## In2Si2O7 (space group C2/m), Te substituting for In, 1 in 10
HSE06 results
remark: doubtful: a missing or small moment may come from starting with too little spin, or none
calculated largest Eg near the Fermi energy: 2.998 eV
calculated highest occupied to lowest unoccupied eigenvalue gap: 0.000 eV

## Zr3GeO8 (space group I-42m)
LAK results
calculated largest Eg near the Fermi energy: 4.751 eV
calculated highest occupied to lowest unoccupied eigenvalue gap: 4.751 eV

## Rb6AlSb3 (space group P21/m), Si substituting for Al, 1 in 4
HISS results
calculated largest Eg near the Fermi energy: 0.753 eV
maximum atom-resolved spin moment: 0.029 μB

## SrPd2S4 (space group P21/m)
DSH results
calculated largest Eg near the Fermi energy: 1.870 eV
calculated highest occupied to lowest unoccupied eigenvalue gap: 1.870 eV

## HfPbTl2Se4 (space group C2/c)
HSE06 results
calculated largest Eg near the Fermi energy: 1.132 eV
calculated highest occupied to lowest unoccupied eigenvalue gap: 1.132 eV

## KAsSeO6 (space group P312), neutral K interstitial, 27-atom cell
HSE06 results
calculated largest Eg near the Fermi energy: 4.239 eV
calculated highest occupied to lowest unoccupied eigenvalue gap: 0.000 eV

## SnMn4O8 (space group C2/m), O-site S (S_O) (site 2 of 3), 1/16 substitution
TASK results
remark: not the ground state
calculated largest Eg near the Fermi energy: 0.575 eV
calculated highest occupied to lowest unoccupied eigenvalue gap: 0.575 eV

## NaCl-type GaN, Ga-site Al (Al_Ga), Al doping level: 6.25%
optB88-vdW results
calculated largest Eg near the Fermi energy: 0.527 eV
calculated highest occupied to lowest unoccupied eigenvalue gap: 0.527 eV
experimental value: undoped GaN (hexagonal): band gap 3.4 eV (298 K, direct, approximate)

## ordered PbS0.5Se0.5 (space group Cm), neutral Pb-site vacancy (V_Pb) (site 2 of 6), cell size N_atoms = 36
HSE06 results
calculated largest Eg near the Fermi energy: 0.981 eV
experimental value: undoped PbS0.5Se0.5 (alloy, Fm-3m): band gap 0.33 eV (300 K)

## Al5GaPAs5 (space group R3), neutral As-site vacancy (V_As) (site 3 of 3), cell size N_atoms = 24
mTASK results
calculated largest Eg near the Fermi energy: 1.065 eV
calculated highest occupied to lowest unoccupied eigenvalue gap: 0.027 eV

## Ba2InO3Br (space group P4/nmm)
HSE06 results
calculated largest Eg near the Fermi energy: 3.300 eV
calculated highest occupied to lowest unoccupied eigenvalue gap: 3.300 eV

## CuAgSr2As2 (space group P-6m2), As-site Se (Se_As) (next to 3 Ag), 1/24 substitution
HSE06 results
calculated largest Eg near the Fermi energy: 0.538 eV
calculated highest occupied to lowest unoccupied eigenvalue gap: 0.000 eV